We ran r2SCAN+U, at 300 K with vibrations on Mn5O8 in C2/m and found that its V(300 K) from r2SCAN+U including phonons is 10.62 Å³/atom. When it is measured, the volume is 10.42 Å³/atom (diffraction).